Calculated properties

## IrO2 (space group P42/mnm), +1.5% biaxial strain in the (001) plane
vdW-DF-C09 results
remark: without LO-TO splitting
highest optical phonon frequency at Γ: 732 1/cm
expt.: unstrained IrO2 (rutile, P42/mnm): highest zone-centre phonon = 752 cm⁻¹ (Raman scattering)

## GaAlNP (space group R3m, #160)
GGA-PBE results
remark: without LO-TO splitting
highest optical phonon frequency at Γ: 651 1/cm

## MoWS<sub>4</sub> (space group P-6m2, #187)
PBE+D3(BJ) results
remark: without LO-TO splitting
highest optical phonon frequency at Γ: 467 1/cm

## rock-salt indium(II) telluride, P = 3 GPa
PET-OMat-S (machine-learned potential) results
remark: without LO-TO splitting
highest optical phonon frequency at Γ: 89 1/cm

## β-moly disilicide, +3.6% biaxial strain in (0001), no Poisson relaxation
GGA-PBEsol results
remark: without LO-TO splitting
highest optical phonon frequency at Γ: 392 1/cm
expt.: unstrained MoSi2 (I4/mmm): highest zone-centre phonon = 440 cm⁻¹ (Raman scattering)

## ZnSnO2 (space group P4/nmm)
rev-vdW-DF2 results
remark: without LO-TO splitting
highest optical phonon frequency at Γ: 561 1/cm

## InGa3Se4 (space group P3m1)
PBE+D3(BJ) results
remark: without LO-TO splitting
highest optical phonon frequency at Γ: 303 1/cm

## CuBaGaF6 (space group P312)
PET-MAD-S 1.6 (machine-learned potential) results
remark: without LO-TO splitting
highest optical phonon frequency at Γ: 531 1/cm

## CdZnTe<sub>2</sub> (space group R3m, #160), (0001) biaxial strain, ε = -1.5%
DFT-LDA results
remark: without LO-TO splitting
highest optical phonon frequency at Γ: 185 1/cm

## 2H-tungsten(IV) selenide
DFT-LDA results
remark: without LO-TO splitting
highest optical phonon frequency at Γ: 309 1/cm
expt.: highest zone-centre phonon = 310 cm⁻¹ (resonant Raman scattering)

## CdZnS<sub>2</sub> (space group P3m1, #156), +1% biaxial strain in (0001), no Poisson relaxation
GGA-PBEsol results
remark: without LO-TO splitting
highest optical phonon frequency at Γ: 327 1/cm

## Pb2ZrTiO6 (space group Pmm2), +1% biaxial strain in the (001) plane, other dimensions held
GGA-PBEsol results
remark: without LO-TO splitting
highest optical phonon frequency at Γ: 701 1/cm